Computed values

Compound  Symmetry  Case  measured  Functional  Remark  Result
In2Ga4AsSb5  Pm  neutral Ga vacancy (site 2 of 4), 24-atom cell, from the pure elements  -  SevenNet-0 (machine-learned potential)  -  E_form 1.39 eV
HgZnSnSe3S  P1  -  -  PET-OMAD-S (machine-learned potential)  -  volume per atom 26.0 A^3/atom
orthorhombic CsAgCl2  Cmcm, No. 63  -  volume = 29.84 Å³/atom (diffraction)  DFT (PBE)  -  volume per atom 31.4 A^3/atom
trigonal CaCd2P2  P-3m1, No. 164  (11-20) surface plane, 8.5 Å film  -  HSE06 hybrid DFT  -  ionisation energy 4.64 eV
mitrofanovite Pt3Te4  R-3m  (10-11) surface, 6.9 Å film  -  DFT (PBE)  -  surface energy σ 0.58 J/m2
monoclinic Bi3SbTe6  Cm, No. 8  2D slab, 1 layer  -  PBE+D3(BJ)  -  theoretical band-gap energy 0.92 eV
trigonal Sc3In2GaN6  P3m1, No. 156  -  -  DFT (PBEsol)  doubtful  direction-averaged optical dielectric constant 7.230
monoclinic ordered AlAs0.5P0.25Sb0.25  Pm, No. 6  -  -  DFT-LDA  -  formation enthalpy -0.40 eV/atom
monoclinic ordered Cd1.5Zn0.5MnO3  Cm, No. 8  -  -  PET-OMat-S (machine-learned potential)  -  incompressibility 100 GPa
tetragonal NbS2  P4_2/mnm, No. 136  (001) surface plane, 4.9 Å film  -  vdW-DF-C09  doubtful: it includes the strain energy of another functional's geometry  surface energy σ 1.26 J/m2
rhombohedral YAlO3  R-3c, No. 167  -  YAlO3 (perovskite, Pnma): formation enthalpy = -1813.4 kJ/mol (298 K)  DFT (PBEsol)  doubtful: it includes the strain energy of another functional's geometry  formation enthalpy -3.41 eV/atom
rhombohedral AlBNSb  R3m, No. 160  -  -  DFT-LDA  doubtful: it includes the strain energy of another functional's geometry  formation enthalpy -0.35 eV/atom